First-principles data

BEEF-vdW predicts that Pb2Sn2SSe3 [Pmm2] (-1.5% uniaxial strain along [010]) has a lowest optical phonon at the zone centre (negative if imaginary) of -87.49 cm⁻¹.

rVV10 gives Ge2BiNbO6 [R3, rhombohedral] a mean electron effective mass of 3.11 m_e.

r2SCAN predicts that Ca2CuO2Cl [R-3m, rhombohedral] (remark: without LO-TO splitting) has a highest zone-center phonon frequency of 650 cm-1.

MACE-MPA-0 (machine-learned potential) predicts that SrNiAuZn2 [Cmcm] has a volume of 20 Å³/atom.

MACE-MPA-0 (machine-learned potential) predicts that ScTiRuFe [F-43m, cubic] has a shear modulus (Hill average) of 71.80 GPa, a Young's modulus (Hill average) of 187.2 GPa, an elastic constant C11 of 317.0 GPa, an elastic constant C12 of 80.06 GPa, an elastic constant C44 of 50.73 GPa and a Poisson's ratio (Hill average) of 0.304.

PBEsol predicts that ordered Zn2Se0.5S0.5Po [I-4, tetragonal] (under uniaxial strain of +3% in the [110] direction) has an energy relative to the unstrained cell of 4.239 meV/atom and a uniaxial stress, positive in tension of 1.775 GPa.

r²SCAN+D3(BJ) gives aluminum monotelluride (AlTe) [R3m, rhombohedral] a lowest optical phonon at the zone centre (negative if imaginary) of 51.05 cm⁻¹, a mean lattice thermal conductivity at 300 K of 17.28 W/(m K), a lattice thermal conductivity across the c axis at 300 K of 25.13 W/(m K) and a mean lattice thermal conductivity at 300 K with a single isotope of each element of 19.62 W/(m K).

r2SCAN gives ordered Mg0.5Cd0.5S0.25Te0.75 [Cm, monoclinic] (ε_biax = -2.4% in the (001) plane) (remark: without LO-TO splitting) a highest zone-center phonon frequency of 298 cm-1.

PET-MAD-S 1.6 (machine-learned potential) gives ordered Cd0.25Zn0.75S [P-4m2, tetragonal] a volume of 21 Å³/atom.

PET-OMat-S (machine-learned potential) predicts that Ta3V3N4 [P4mm, tetragonal] has a formation energy of -0.9 eV/atom.

HSE06 predicts that RbLaPbF6 [P3, trigonal] has a mean electron effective mass of 1.58 m_e.

r2SCAN predicts that FePt5 [Cmmm] has a lattice constant a of 3.889 Å, a lattice constant b of 11.69 Å, a lattice constant c of 3.932 Å, a density of 19.17 g/cm³ and a mean distance to the nearest neighbour of 2.710 Å.

PET-OMat-S (machine-learned potential) predicts that ordered Cd0.5Hg0.5S [P3m1, trigonal] (ε_biax = +1.2% in the (0001) plane) has a mean lattice thermal conductivity at 300 K of 2.400 W/(m K), a lattice thermal conductivity across the c axis at 300 K of 2.653 W/(m K), a lattice thermal conductivity along the c axis at 300 K of 1.893 W/(m K) and a mean lattice thermal conductivity at 300 K with a single isotope of each element of 2.429 W/(m K).

HSE06 gives InGaAl2Sb3As [Cm] a density of 4.875 g/cm³, a mean distance to the nearest neighbour of 2.584 Å, a lattice constant a of 14.37 Å, a lattice constant b of 4.347 Å, a lattice constant c of 7.514 Å and a β of the conventional cell of 99.89 °.

r²SCAN+SOC gives Ti3Rh2Ag [P4/mmm] (remark: doubtful) a density of states within about 0.2 eV of the Fermi level of 0.810 states/eV per atom.

PET-OMat-S (machine-learned potential) gives RuRhPt2Al4 [P4mm, tetragonal] (remark: without LO-TO splitting) a highest zone-center phonon frequency of 401 cm-1.

SevenNet-l3i5 (machine-learned potential) predicts that K2BaCdBiSb [I212121, orthorhombic] has a shear modulus (Hill average) of 5.10 GPa, a Young's modulus (Hill average) of 13.52 GPa, a Poisson's ratio (Hill average) of 0.326, a longitudinal speed of sound in a polycrystal of 2.096 km/s, a transverse speed of sound in a polycrystal of 1.065 km/s and an elastic Debye temperature of 103.4 K.

r2SCAN predicts that PtRh [P-6m2, hexagonal] (remark: without LO-TO splitting) has a highest zone-center phonon frequency of 209 cm-1.

HSE06 predicts that BaHfAs2O8 [C2/m, monoclinic] has a calculated band gap of 6.1 eV.

r2SCAN gives Ti4ZrMo3C4 [R3m] a density of 6.449 g/cm³, a mean distance to the nearest neighbour of 2.115 Å, a lattice constant a of 6.086 Å, a lattice constant c of 14.90 Å and a mean distance from the Zr site to its 3 nearest neighbours of 2.290 Å.

r2SCAN predicts that ordered Si0.5Ge0.5 [Pnnm, orthorhombic] has a volume of 21 Å³/atom.

PBEsol gives barium pyrovanadate (Ba2V2O7) [C2/m, monoclinic] a lowest optical phonon at the zone centre (negative if imaginary) of 26.91 cm⁻¹, a mean electronic relative permittivity of 3.571 and a long-wavelength refractive index (mean over directions) of 1.890.

Measurements on Pt5Al3 (Pbam) find a formation enthalpy of -704 kJ/mol, or -0.9121 eV/atom (quoted from the de Boer and Pretorius compilations). LDA gives Pt5Al3 [Cmmm] a formation energy of -0.9 eV/atom.

HSE06 predicts that BaSrAlNbO6 [F-43m, cubic] (remark: doubtful: it includes the strain energy of another functional's geometry) has an energy of mixing from Sr2AlNbO6 and Ba2AlNbO6 in the Fm-3m structure of 8.354 meV/atom.